We ran PBEsol on Rb2KAg3Sb2 [R-3m] (-1% biaxial strain in the (10-10) plane) and found that its theoretical bandgap is 1.2 eV.

When Pt2Ni3Si4 [P3m1] is calculated with HISS (remark: doubtful: it relaxed to a cell whose proportions differ from the given one's by over 8%), the theoretical bandgap is 0.0 eV.

When La2PdZnAs2O2 [P-4m2] is calculated with HSE06, the theoretical bandgap is 0.0 eV.

When La2NiSe4 [Fmmm] is calculated with HSE06, the theoretical bandgap is 1.3 eV.

When orthorhombic tungsten monoboride (uniaxial strain ∥ [010]: +1.6%) is calculated with LDA+SOC, the theoretical bandgap is 0.0 eV. In the lab, unstrained WB (β, orthorhombic Bf CrB-type, Cmcm) shows a band gap of 0 eV (metallic, no gap).

When plutonium trichloride (PuCl3) [P6_3/m] is calculated with LDA+U (remark: doubtful), the theoretical bandgap is 0.0 eV.

We ran HSE06 on Hf2FeCu3Al2 [P3m1] and found that its theoretical bandgap is 0.0 eV.

When TlGaSeTe [P-6m2] is calculated with LAK, the theoretical bandgap is 0.0 eV.

When In3B3N4P2 [P3m1] is calculated with r2SCAN, the theoretical bandgap is 0.0 eV.

When CoFe6Ni7 [P4/mmm] is calculated with r2SCAN, the theoretical bandgap is 0.0 eV.

When FeSn4 [P4/mcc] (+0.5% biaxial strain in the (001) plane) is calculated with HSE06, the theoretical bandgap is 0.0 eV.

When Mg3Al2SiO8 [Cm] is calculated with HSE06, the theoretical bandgap is 5.3 eV.

When GeSi3O8 [Cmmm] (constrained to the SnSi3O8 lattice) is calculated with GW (G0W0 from r2SCAN), the theoretical bandgap is 5.6 eV.

When Hf3NiO [Cmcm] (on the lattice of Hf3NiN) is calculated with HSE06, the theoretical bandgap is 0.0 eV.

We ran HSE06 on AgAlS2 [Ama2] and found that its theoretical bandgap is 1.2 eV. When AgAlS2 (I-42d) is measured, the band gap is 3.13 eV (single crystal, room-temperature gap).

We ran HSE06 on Y3Pt2Au3 [P-62m] and found that its theoretical bandgap is 0.0 eV.

When Zn4In2AsPN8 [Pm] is calculated with rSCAN, the theoretical bandgap is 1.7 eV.

We ran HSE06 on Cu2Pb3Se3Te2 [R-3m] and found that its theoretical bandgap is 0.0 eV.

When Zr3TaC2 [P-3m1] is calculated with LDA, the theoretical bandgap is 0.0 eV.

When Cs2AlGaC4O12 [P-1] (uniaxial strain ∥ [100]: +2%) is calculated with PBEsol, the theoretical bandgap is 4.1 eV.

When MgNiPI [Pmm2] is calculated with r2SCAN, the theoretical bandgap is 0.0 eV.

When PdCu2Te6 [P-31m] is calculated with HSE06, the theoretical bandgap is 0.0 eV.

We ran DSH on selenium dioxide (SeO2) [Pmc2_1] (under biaxial strain of +2% in the (010) plane) and found that its theoretical bandgap is 6.3 eV.

We ran HSE06 on Cd2Pb8Se3STe6 [Pm] (remark: doubtful: the cells may differ in a second way, such as a distortion that only some of them made, so their differences needn't come from the stated change) and found that its theoretical bandgap is 1.2 eV.